With HSE, we obtain for AlLuB$_2$O$_6$ [R-3] ((0001)-plane biaxial strain: +1.6%) a unit-cell parameter a of 4.751 Å, a unit-cell edge length c of 14.90 Å, a D$_{calc}$ of 5.463 g/cm3, a mean NN distance of 1.526 Å, a minimum distance from B to its nearest neighbors of 1.381 Å and a maximum distance from B to its first-shell neighbors of 1.381 Å.
With r2SCAN+rVV10, we obtain for VMoW$_2$Te$_8$ [P3m1] a unit-cell parameter a of 3.560 Å, a unit-cell edge length c of 28.33 Å, a D$_{calc}$ of 8.198 g/cm3 and a mean NN distance of 2.721 Å.
Calculations on Nb$_5$CN$_4$ [R-3m] with r²SCAN yield a unit-cell parameter a of 3.133 Å, a unit-cell edge length c of 38.36 Å, a D$_{calc}$ of 8.135 g/cm3 and a mean NN distance of 2.195 Å.
Calculations on CH$_3$BCl$_5$NSi [P2$_1$/m] with r2SCAN+D3(BJ) yield a unit-cell parameter a of 7.114 Å, a unit-cell parameter b of 6.792 Å, a unit-cell edge length c of 8.917 Å, a D$_{calc}$ of 1.897 g/cm3, a mean NN distance of 1.543 Å and a β (conventional cell) of 94.94 °. Experiment gives it a = 7.1, b = 6.856, c = 8.973 Å (100 K, X-ray diffraction, on the paper's own axes).
Calculations on karrooite (magnesium dititanate) with r²SCAN yield a unit-cell parameter a of 3.738 Å, a unit-cell parameter b of 9.728 Å, a unit-cell edge length c of 10.00 Å, a D$_{calc}$ of 3.652 g/cm3, a mean NN distance of 1.891 Å and a minimum distance from O to its nearest neighbors of 1.811 Å. Measurements on it find a = 3.745, b = 9.728, c = 9.99 Å (diffraction, on the paper's own axes) and a density of 3.58 g/cm³.
With HSE, we obtain for Zn$_4$O$_3$S [I-42m] (uniaxial [110] strain of +1.6%) a unit-cell parameter a of 4.859 Å, a unit-cell edge length c of 9.312 Å, a D$_{calc}$ of 5.160 g/cm3, a mean NN distance of 2.038 Å, a minimum distance from O to its nearest neighbors of 1.996 Å and a maximum distance from O to its first-shell neighbors of 2.027 Å.
With GGA-PBEsol, we obtain for CrRh4NiGa2 [P4/mmm] a unit-cell parameter a of 4.131 Å, a unit-cell edge length c of 6.099 Å, a D$_{calc}$ of 10.56 g/cm3 and a mean NN distance of 2.567 Å.
Calculations on AsOF [Cc] (at a pressure of 4 GPa) with HSE06+D3 yield a unit-cell parameter a of 4.354 Å, a unit-cell parameter b of 8.848 Å, a unit-cell edge length c of 4.428 Å, a D$_{calc}$ of 4.289 g/cm3, a mean NN distance of 1.775 Å and a minimum distance from F to its nearest neighbors of 1.791 Å.
Calculations on Sc$_2$In$_3$N$_5$ [C2/m] (uniaxial [001] strain of +2%) with r²SCAN yield a unit-cell parameter a of 10.73 Å, a unit-cell parameter b of 3.257 Å, a unit-cell edge length c of 8.139 Å, a D$_{calc}$ of 6.776 g/cm3, a mean NN distance of 2.286 Å and a minimum distance from Sc to its nearest neighbors of 2.261 Å.
Calculations on Hg$_3$Mg$_2$S$_5$ [I-4m2] with r²SCAN yield a unit-cell parameter a of 4.138 Å, a unit-cell edge length c of 28.77 Å, a D$_{calc}$ of 5.466 g/cm3 and a mean NN distance of 2.497 Å.
With r2SCAN+D3(BJ), we obtain for InSbSSe2 [P3m1] (-0.5% uniaxial strain along [11-20]) a unit-cell parameter a of 3.948 Å, a unit-cell edge length c of 9.402 Å, a D$_{calc}$ of 5.604 g/cm3, a mean NN distance of 2.719 Å, a minimum distance from Sb to its nearest neighbors of 2.749 Å and a maximum distance from Sb to its first-shell neighbors of 2.904 Å.
With HSE, we obtain for Ga$_3$B$_2$As$_5$ [Imm2] a unit-cell parameter a of 3.720 Å, a unit-cell parameter b of 18.64 Å, a unit-cell edge length c of 5.399 Å, a D$_{calc}$ of 5.369 g/cm3 and a mean NN distance of 2.203 Å.
With r2SCAN+rVV10, we obtain for NbPt2Se3Te3 [Cm] (at 4 GPa) a unit-cell parameter a of 18.86 Å, a unit-cell parameter b of 3.730 Å, a unit-cell edge length c of 5.796 Å, a D$_{calc}$ of 8.986 g/cm3, a mean NN distance of 2.557 Å and a ⟨d$_{NN}$⟩ (Nb site, 8-fold coordination) of 2.826 Å.
With GGA-PBEsol, we obtain for MnMgSi [P4/nmm] a unit-cell parameter a of 3.785 Å, a unit-cell edge length c of 6.326 Å, a D$_{calc}$ of 3.933 g/cm3, a mean NN distance of 2.499 Å, a minimum distance from Si to its nearest neighbors of 2.364 Å and a maximum distance from Si to its first-shell neighbors of 2.364 Å.
Calculations on Sc$_2$OS$_2$ [P4/nmm] ((001)-plane biaxial strain: +2.4%) with r²SCAN yield a unit-cell parameter a of 3.717 Å, a unit-cell edge length c of 12.91 Å, a D$_{calc}$ of 3.165 g/cm3, a mean NN distance of 2.310 Å, a minimum distance from S to its nearest neighbors of 2.342 Å and a maximum distance from S to its first-shell neighbors of 2.772 Å.
With r²SCAN, we obtain for In$_2$PAs [Pm] a unit-cell parameter a of 7.355 Å, a unit-cell parameter b of 4.248 Å, a unit-cell edge length c of 10.39 Å, a D$_{calc}$ of 5.147 g/cm3, a mean NN distance of 2.580 Å and a β (conventional cell) of 90.04 °.
Calculations on Ge2SSe [R3m] with rVV10 yield a unit-cell parameter a of 3.815 Å, a unit-cell edge length c of 23.41 Å, a D$_{calc}$ of 4.327 g/cm3 and a mean NN distance of 2.586 Å.
With GGA-PBEsol, we obtain for CrB2 [Cmmm] (spins 90° spiral) a unit-cell parameter a of 2.933 Å, a unit-cell parameter b of 5.102 Å, a unit-cell edge length c of 2.999 Å, a D$_{calc}$ of 5.447 g/cm3 and a mean NN distance of 1.885 Å. As measured, CrB2 (P6/mmm) has a density of 5.2 g/cm³.
Calculations on Ni$_3$CoPtFe$_5$ [P4mm] ((001)-plane biaxial strain: +0.8%) with GGA-PBEsol yield a unit-cell parameter a of 2.578 Å, a unit-cell edge length c of 17.23 Å, a D$_{calc}$ of 10.29 g/cm3, a mean NN distance of 2.478 Å, a minimum distance from Fe to its nearest neighbors of 2.431 Å and a maximum distance from Fe to its first-shell neighbors of 2.658 Å.
Calculations on HfTe2 [P63mc] with r2SCAN+D3(BJ) yield a unit-cell parameter a of 3.970 Å, a unit-cell edge length c of 13.73 Å, a D$_{calc}$ of 7.686 g/cm3, a mean NN distance of 2.878 Å, a minimum distance from Hf to its nearest neighbors of 2.876 Å and a maximum distance from Hf to its first-shell neighbors of 2.881 Å.
With r²SCAN, we obtain for LiPt$_4$Sc$_5$ [P4/mmm] a unit-cell parameter a of 3.372 Å, a unit-cell edge length c of 16.09 Å, a D$_{calc}$ of 9.182 g/cm3, a mean NN distance of 2.849 Å, a minimum distance from Li to its nearest neighbors of 3.000 Å and a maximum distance from Li to its first-shell neighbors of 3.372 Å.
With GGA-PBEsol, we obtain for Zn$_2$Pb$_3$SeTe$_4$ [R3m] a unit-cell parameter a of 4.256 Å, a unit-cell edge length c of 53.20 Å, a D$_{calc}$ of 8.010 g/cm3 and a mean NN distance of 2.980 Å.
Calculations on Ni$_4$Au$_5$ [C2/m] (moments aligned ferromagnetically) with GGA-PBEsol yield a unit-cell parameter a of 8.758 Å, a unit-cell parameter b of 3.683 Å, a unit-cell edge length c of 8.293 Å, a D$_{calc}$ of 15.94 g/cm3, a mean NN distance of 2.642 Å and a β (conventional cell) of 108.2 °.
Calculations on LiTaS3 [Pnma] with r²SCAN yield a unit-cell parameter a of 6.076 Å, a unit-cell parameter b of 10.87 Å, a unit-cell edge length c of 5.742 Å, a D$_{calc}$ of 4.976 g/cm3, a mean NN distance of 2.352 Å and a minimum distance from Li to its nearest neighbors of 2.425 Å.
With r²SCAN, we obtain for Au$_4$Ti [Pnma] ((001)-plane biaxial strain: +1.5%) a unit-cell parameter a of 5.056 Å, a unit-cell parameter b of 4.888 Å, a unit-cell edge length c of 14.00 Å, a D$_{calc}$ of 16.05 g/cm3, a mean NN distance of 2.762 Å and a minimum distance from Au to its nearest neighbors of 2.745 Å.
With HSE, we obtain for delafossite CuYO$_2$ [R-3m] a unit-cell parameter a of 3.522 Å, a unit-cell edge length c of 17.12 Å, a D$_{calc}$ of 4.997 g/cm3, a mean NN distance of 1.938 Å, a minimum distance from O to its nearest neighbors of 1.825 Å and a maximum distance from O to its first-shell neighbors of 1.825 Å. Experiment gives CuYO2 (R-3m) a = 3.53, c = 17.13 Å (3-layer polytype, powder).
Calculations on AlIn$_3$As$_2$Sb$_2$ [P3m1] with r²SCAN yield a unit-cell parameter a of 4.390 Å, a unit-cell edge length c of 14.52 Å, a D$_{calc}$ of 5.242 g/cm3 and a mean NN distance of 2.648 Å.
Calculations on Sb$_2$STe$_2$ [Cm] with r2SCAN+D3(BJ) yield a unit-cell parameter a of 15.04 Å, a unit-cell parameter b of 4.097 Å, a unit-cell edge length c of 9.836 Å, a D$_{calc}$ of 5.842 g/cm3, a mean NN distance of 2.710 Å and a β (conventional cell) of 95.39 °.
Calculations on Pu$_4$SeS$_3$ [Pm-3m] with GGA-PBEsol yield a unit-cell parameter a of 5.579 Å, a D$_{calc}$ of 11.01 g/cm3, a mean NN distance of 2.789 Å, a minimum distance from Pu to its nearest neighbors of 2.789 Å and a maximum distance from Pu to its first-shell neighbors of 2.789 Å.
Calculations on Ag2CdSiS2Se2 [C2] (-0.8% uniaxial strain along [010]) with HSE yield a unit-cell parameter a of 13.15 Å, a unit-cell parameter b of 5.645 Å, a unit-cell edge length c of 5.715 Å, a D$_{calc}$ of 4.995 g/cm3, a mean NN distance of 2.333 Å and a minimum distance from Cd to its nearest neighbors of 2.590 Å.
Calculations on Pd2Pb [P63/mmc] (+2% biaxial strain in the (0001) plane) with r²SCAN yield a unit-cell parameter a of 4.753 Å, a unit-cell edge length c of 5.672 Å, a D$_{calc}$ of 12.57 g/cm3, a mean NN distance of 2.775 Å, a minimum distance from Pd to its nearest neighbors of 2.744 Å and a maximum distance from Pd to its first-shell neighbors of 3.089 Å.
With GGA-PBEsol, we obtain for Cu$_2$Mn$_2$N [P4/mmm] a unit-cell parameter a of 3.855 Å, a unit-cell edge length c of 3.751 Å, a D$_{calc}$ of 7.475 g/cm3 and a mean NN distance of 2.059 Å.